First-principles data

When 3R-molybdenum ditelluride (+1.5% biaxial strain in the (0001) plane) is calculated with TM, the calculated band gap is 0.64 eV. As measured, unstrained MoTe2 (P63/mmc) has a band gap of 1.0 eV (single crystal, resistivity versus temperature). When In5Ga3N8 (Cm) is calculated with HISS, the calculated band gap is 1.92 eV. When YNbSe4 (I4_1/a) is calculated with HSE06, the calculated band gap is 1.14 eV. We ran r2SCAN on Cs2NaGaBr6 (Fm-3m) and found that its calculated band gap is 2.01 eV. When Ba2H2Br3Cl (Pm) is calculated with r2SCAN, the calculated band gap is 5.26 eV. We ran r²SCAN+D3(BJ) on InGa3Te2S2 (P3m1) (+3.38% shear strain between [1-100] and [11-20]) and found that its calculated band gap is 0.15 eV. When indium monosulfide (R-3m) is calculated with rev-vdW-DF2, the calculated band gap is 0.56 eV. Measurements on InS (β, orthorhombic, Pnnm) find a band gap of 2.07 eV (indirect). We ran HSE12s on NiPSe3 (C2/m) (+2.4% biaxial strain in the (001) plane) (remark: not the ground state) and found that its calculated band gap is 2.09 eV. In the lab, unstrained NiPSe3 (C2/m) shows an optical gap of 1.2 eV. We ran HSE06 on NaCuHgSnSe4 (I-4) (+2.4% biaxial strain in the (110) plane) and found that its calculated band gap is 0.81 eV. We ran MS-PBEl on WNbC2 (Amm2) and found that its calculated band gap is 0.00 eV. We ran PBEsol+DMFT on NiGaAl (F-43m) (on the lattice of CuGaAl) and found that its calculated band gap is 0.00 eV. We ran HSE06 on Na2MgZnSTe2 (Cm) and found that its calculated band gap is 2.75 eV. We ran HSE06 on half-Heusler TiIrAs (+1% biaxial strain in the (001) plane, other dimensions held) and found that its calculated band gap is 1.37 eV. We ran HSE06 on ZnCo2Ga (Fm-3m) and found that its calculated band gap is 0.00 eV. When CdZn4SeTe4 (R3m) (+2.4% biaxial strain in the (10-10) plane) is calculated with TASK, the calculated band gap is 1.36 eV. When KIn2Br3 (Immm) is calculated with DSH, the calculated band gap is 3.37 eV. We ran LDA on NaBaBO3 (C2/m) and found that its calculated band gap is 3.64 eV. We ran PBEsol on TaVB4 (Immm) and found that its calculated band gap is 0.00 eV. When HgPbF6 (R-3) is calculated with rSCAN, the calculated band gap is 1.84 eV. When K5Li3O4 (P-43m) is calculated with evGW0@r²SCAN, the calculated band gap is 3.79 eV. We ran HSE06 on LiAgInCl3 (Imm2) and found that its calculated band gap is 3.46 eV. When Li2CdSnBr6 (R3) (+1.5% biaxial strain in the (10-10) plane) is calculated with PBEsol, the calculated band gap is 2.35 eV. When Pt2Se3Te (P3m1) (at 2 GPa) is calculated with HSE06+D3(BJ), the calculated band gap is 0.00 eV. When cubic LAO (Pm-3m) is calculated with PBEsol, the calculated band gap is 3.45 eV. In the lab, LaAlO3 (R-3c) shows a band gap of 5.6 eV (single crystal, optical measurement).